Calculated properties

Formula & Space group & System & Theory & Remark & Result & experimental value \\
\hline
triclinic PSeSN$_3$Cl$_2$ & P$\bar{1}$, #2 & lattice parameters set to VSeSN$_3$Cl$_2$ values & rev-vdW-DF2 & - & mean electron mass 1.55 m_e & - \\
cubic V$_6$NiP & Pm$\bar{3}$, #200 & - & r2SCAN+rVV10 & - & density of states within about 0.4 eV of the Fermi level 1.008 states/eV per atom; spin polarisation near the Fermi level 5.37 %; largest spin moment on one atom 0.450 μB & - \\
cubic xenon & Fm$\bar{3}$m, #225 & under 4 GPa pressure & r2SCAN+D3(BJ) & - & bulk modulus 23 GPa & Xe (solid, Fm-3m) at ambient pressure: bulk modulus 3.65 GPa \\
trigonal SrPbH$_2$O$_2$ClBr & P3m1, #156 & +1.6% [11$\bar{2}$0] uniaxial strain & LDA & - & volume 18 Å³/atom & - \\
Sr3Al2Cd4 & C2/m & - & r2SCAN & - & lowest optical phonon at the zone centre (negative if imaginary) 34.80 cm⁻¹ & - \\
cubic Cr$_3$Ru & Pm$\bar{3}$n, #223 & lattice parameters set to Cr$_3$Co values & r2SCAN & - & largest spin moment on one atom 0.000 μB; Poisson's ratio (Hill average) 0.343; longitudinal speed of sound in a polycrystal 7.816 km/s; transverse speed of sound in a polycrystal 3.817 km/s; elastic Debye temperature 570.7 K & - \\
trigonal Sc$_2$CF$_2$ & P$\bar{3}$m1, #164 & - & optB88-vdW & - & computed band gap 1.0 eV & - \\
monoclinic PNbO$_4$ & C2/c, #15 & - & PBEsol & - & hole mass (harmonic mean over directions) 1.431 m_e; median energy of the optical transitions 5.708 eV & - \\
La2AgHg & Fm-3m & - & RPA@r2SCAN & - & energy of formation -0.3 eV/atom & - \\
ScHfNO2 & I212121 & -1% biaxial strain in the (001) plane & r2SCAN & - & volume 12 Å³/atom & - \\
cubic K$_2$VBr$_6$ & Fm$\bar{3}$m, #225 & ↑↓↑↓ spin stacking of (111) planes & r2SCAN & - & density of states within about 0.4 eV of the Fermi level 0.379 states/eV per atom; largest spin moment on one atom 1.167 μB & - \\
Rb4HfS4 & I-42m & - & LC-ωPBE & - & computed smallest direct gap 8.242 eV & - \\
tetragonal Zr$_2$Pd$_2$Sn & P4/mbm, #127 & - & PBEsol & - & elastic constant C33 184.1 GPa; elastic constant C44 61.19 GPa; Poisson's ratio (Hill average) 0.345; longitudinal speed of sound in a polycrystal 4.871 km/s; transverse speed of sound in a polycrystal 2.370 km/s; elastic Debye temperature 297.9 K & - \\
hexagonal mercury oxide & - & +1% [11$\bar{2}$0] uniaxial strain & HSE06+D3 & - & mean electron mass 1.20 m_e & - \\
Mg5Pt3 & Cmmm & - & PBEsol & - & volume 16 Å³/atom & - \\
FeCo4Mn & P6/mmm & - & rVV10 & doubtful: the cell is unstable against strain in DFT & elastic constant C11 262.4 GPa; elastic constant C12 103.6 GPa; elastic constant C13 101.8 GPa; elastic constant C33 322.7 GPa; elastic constant C44 -1.97 GPa & - \\
tetragonal Fe$_5$Co$_4$Ni & P4/m, #83 & [100]–[001] shear strain: +4.5% & MACE-MPA-0 (machine-learned potential) & - & energy relative to the unstrained cell 10.38 meV/atom; shear stress 6.333 GPa & - \\
cubic Ru$_{11}$Si$_5$ & Pm$\bar{3}$m, #221 & - & optB88-vdW & - & net moment 0.1 μB/atom & - \\
orthorhombic magnesium tetraboride & Pnma, #62 & (100) biaxial strain, ε = -1.2% & SevenNet-0 (machine-learned potential) & - & energy relative to the unstrained cell 2.356 meV/atom; mean in-plane stress, positive in tension -3.425 GPa & - \\
trigonal IrGe$_4$ & P3$_1$21, #152 & (0001) biaxial strain, ε = -4.5% & HISS & - & density of states within about 0.4 eV of the Fermi level 0.183 states/eV per atom; energy relative to the unstrained cell 64.63 meV/atom; mean in-plane stress, positive in tension -14.27 GPa & - \\
Y2PtZn & P4/mmm & - & WC & - & volume 21 Å³/atom & - \\
C10H10Br2N2 & P-1 & - & HSE06+D3(BJ) & - & volume 12 Å³/atom & - \\
monoclinic Cd$_3$Hg$_2$Se$_2$Te$_3$ & Cm, #8 & - & PBEsol & doubtful: it relaxed to a cell whose proportions differ from the given one's by over 8%; without LO-TO splitting & top optical phonon 185 cm-1 & - \\
rock salt titanium monocarbide & - & - & PET-OMat-S (machine-learned potential) & - & volume 10 Å³/atom & volume 10.13 Å³/atom (diffraction) \\
ThCr2Si2-type NpCo$_2$Si$_2$ & - & - & MACE-MPA-0 (machine-learned potential) & not the ground state & volume 15 Å³/atom & - \\
MnAg3 & Pm-3m & on the lattice of MnPt3 & PBEsol+DMFT & - & largest lasting moment of a d shell in the paramagnet 3.778 μB; largest instantaneous moment of a d shell 3.846 μB & - \\
rhombohedral Hf$_3$TiSe$_8$ & R$\bar{3}$m, #166 & under 1.5 GPa pressure & r2SCAN+D3(BJ) & - & change in volume -4.118 % & - \\
Co5PtCu & I4mm & - & r2SCAN & - & net moment 1.4 μB/atom & - \\
orthorhombic Hf$_4$C$_3$N & Cmmm, #65 & - & rMS-RPBEl & - & density of states within about 0.2 eV of the Fermi level 0.159 states/eV per atom & - \\
orthorhombic LuCuO$_3$ & Pbcm, #57 & - & r2SCAN & - & onset of strong absorption (10 per μm) 1.545 eV; reflectance at 589 nm 36.67 %; refractive index at 589 nm 2.712; extinction coefficient at 589 nm 1.830; refractive index at 193 nm 1.949; extinction coefficient at 193 nm 0.454 & - \\
cubic CrFe$_4$Rh & F$\bar{4}$3m, #216 & (001) biaxial strain, ε = +0.75% & PBEsol & doubtful & density 9.026 g/cm³; mean distance to the nearest neighbour 2.429 Å; shortest distance from Cr to its first shell of neighbours 2.689 Å; longest distance from Cr to its first shell of neighbours 2.827 Å; strain normal to the (001) plane -0.561 % & - \\
hexagonal cerium tribromide & P6$_3$/m, #176 & - & LDA & doubtful: the gap is so narrow that the bands may be crossed or inverted & computed band gap 0.0 eV & CeBr3 (P63/m): optical gap 3.6 eV (film, lowest absorption peak) \\